Calculated properties

Ca$_2$C (Fm$\bar{3}$m)
functional: GGA-PBEsol
volume per atom: 20 Å3/atom

La$_4$RhCu$_3$ (Pmm2)
functional: HSEsol
density of states within about 0.2 eV of the Fermi energy: 0.681 states/eV per atom

cubic lanthanum aluminate (Pm$\bar{3}$m), +1% (001) biaxial strain
functional: GW (G0W0 from PBE)
calculated VBM–CBM gap: 4.5 eV
experiment: unstrained LaAlO3 (amorphous): band gap = 5.6 eV

Rb2BaZn2S4 (P-1), P-1 order with 25% unlike pairs
functional: HSE06 hybrid DFT
calculated VBM–CBM gap: 2.8 eV

Ta7Ni (I4/mmm)
functional: vdW-DF2
volume per atom: 18 Å3/atom

Pd$_6$Cd (R$\bar{3}$)
functional: r2SCAN meta-GGA
density of states within about 0.2 eV of the Fermi energy: 0.962 states/eV per atom

CsRbCaFeH$_6$ (P3m1)
functional: r2SCAN meta-GGA
remark: doubtful
hole effective mass (harmonic mean over directions): 7.210 mₑ

AlB2-type zirconium diboride, -2% axial strain in the [0001] direction
functional: r2SCAN meta-GGA
lattice parameter along the a axis: 3.180 angstrom
cell parameter along the c axis: 3.481 angstrom
mass density: 6.148 g cm⁻³
average nearest-neighbor distance: 2.067 angstrom
min. Zr–1NN distance: 2.530 angstrom
first-shell Zr bond distance (max.): 2.530 angstrom
experiment: unstrained ZrB2 (C32, P6/mmm): a = 3.169, c = 3.532 Å; unstrained ZrB2 (P6/mmm): density = 6.2 g/cm³

Ga$_7$P$_2$As$_3$Sb$_2$ (Cm), at p = 2 GPa
functional: r2SCAN meta-GGA
calculated E$_g$^dir: 0.688 eV

NbPd (P4/nmm)
functional: PET-MAD-S 1.6 (machine-learned potential)
second-order elastic constant C$_{44}$: 70.41 GPa
Voigt-Reuss-Hill Poisson ratio ν$_{VRH}$: 0.413

Al2STe2 (Imm2)
functional: BLYP
Voigt–Reuss–Hill shear modulus: 14.01 GPa
aggregate Young's modulus Y (VRH): 33.63 GPa
Voigt-Reuss-Hill Poisson ratio ν$_{VRH}$: 0.200
polycrystalline longitudinal elastic wave velocity v$_l$: 3.288 km/s
speed of sound (shear waves, polycrystal): 2.013 km/s

niobium pentoxide (Pmma)
functional: r2SCAN meta-GGA
mass density: 5.051 g cm⁻³
average nearest-neighbor distance: 1.929 angstrom
lattice parameter along the a axis: 7.365 angstrom
b: 3.838 angstrom
cell parameter along the c axis: 6.182 angstrom
average distance from the Nb site to its first coordination shell: 1.967 angstrom
experiment: Nb2O5 (phase not stated): density = 4.6 g/cm³ (given as specific gravity)

Pd$_5$AuIn$_4$ (P4/mmm), +3% (100) biaxial strain
functional: MS-B86bl
density of states within about 0.2 eV of the Fermi energy: 0.348 states/eV per atom

Mg2ZnHgSSe3 (Pm)
functional: LMBJ
hole effective mass (harmonic mean over directions): 0.485 mₑ

Ca$_2$IrZnC (P4/mmm), at p = 5 GPa
functional: HSE06 hybrid DFT
calculated VBM–CBM gap: 0.0 eV

KNaTa$_2$O$_6$ (Amm2)
functional: GGA-PBEsol
lowest optical-branch frequency at the BZ center (negative for an imaginary mode): 40.45 1/cm
average ε$_∞$: 5.409
orientationally averaged refractive index in the long-wavelength limit: 2.326

HfTaO$_4$ (P4/nmm)
functional: r2SCAN meta-GGA
volume per atom: 10 Å3/atom

NiIn$_4$ (Im$\bar{3}$m)
functional: PBEsol+DMFT
largest persistent d-electron local moment in the paramagnet: 0.055 μB
largest instantaneous d-shell moment m$_{inst}$: 0.960 μB
m*/m$_{band}$: 1.100

YZrN$_2$ (P4/mmm)
functional: AM05
volume per atom: 13 Å3/atom

Rh$_2$CoPtAl$_4$ (R$\bar{3}$m), +2% (0001) biaxial strain
functional: r2SCAN meta-GGA
remark: doubtful
volume per atom: 14 Å3/atom

Sr$_2$BiSbO$_4$BrCl (Pm)
functional: MGGAC
CBM effective mass: 1.04 mₑ

CsCl-type barium selenide
functional: r2SCAN meta-GGA
volume per atom: 31 Å3/atom
experiment: BaSe (Fm-3m): volume = 35.94 Å³/atom (diffraction)

VSn$_2$ (Fddd)
functional: GGA-PBEsol
volume per atom: 20 Å3/atom
experiment: volume = 20.24 Å³/atom (diffraction)

Ca2LaAsO6 (P21/c)
functional: MACE-MPA-0 (machine-learned potential)
remark: without LO-TO splitting
highest Γ-point phonon frequency: 664 1/cm